DFT results

ordered Sc0.6In0.2Ga0.2N (Cm) by r2SCAN → m_e* 0.70 m0
zinc-blende cadmium selenide by r2SCAN → m_e* 0.09 m0; vs measured: CdSe (F-43m): electron mass 0.119 m_e (film, doped, 10.5 nm, 4.2 K, cyclotron resonance)
In2TeSe (P63mc) by r2SCAN → m_e* 0.10 m0
Hf2N2S (P6_3/mmc) by PBEsol → m_e* 0.44 m0
ordered In0.5Al0.5S0.375Se0.625 (Pm) by LDA → m_e* 0.45 m0
ordered Mg0.75Zn0.25S0.25Se0.25Te0.5 (Pm) by AM05 → m_e* 0.19 m0
Ag3CrO4Br (P4/nmm) by LDA → m_e* 1.71 m0
beta-InSe (P63/mmc), sheet, 1 layer by r2SCAN+D3(BJ) → m_e* 0.20 m0
AlB2P3 (I-4m2) by PBE (remark: doubtful) → m_e* 0.36 m0
ordered Sc0.6Al0.4N (Immm) by PBEsol → m_e* 0.30 m0
HfTiAs2Br2 (Pm) by rVV10 → m_e* 1.09 m0
ordered Sc0.8In0.2N (C2/m) by r2SCAN → m_e* 0.42 m0
Sc2AlInO6 (R3) by PBEsol → m_e* 0.49 m0
BiSbS2I2 (Pmn21), sheet, 2 layers by r2SCAN+D3(BJ) → m_e* 0.34 m0
MgZn5S2Se3Te (Pm) by LDA → m_e* 0.10 m0
ScBiSb2Te6 (Pm) by LDA → m_e* 0.39 m0
ordered YScIn0.5Ga0.5N3 (C2) by LDA → m_e* 0.39 m0
Rb2KTaO8 (I-42m) by PBEsol → m_e* 1.44 m0
ordered Zn0.5Cd0.5Al2O4 (F-43m) by LDA → m_e* 0.32 m0
Ba2NaAgCu2O4 (P-1) by AM05 → m_e* 1.07 m0
Na3PSe4 (P-421c) by revTPSS → m_e* 0.49 m0
ordered Mg0.8Cd0.2S (I-4m2) by PW91 → m_e* 0.25 m0
CaMgSe2 (P4/mmm) by LDA → m_e* 0.27 m0
ordered ZrNCl0.5Br0.5 (R3m) by SCAN → m_e* 0.81 m0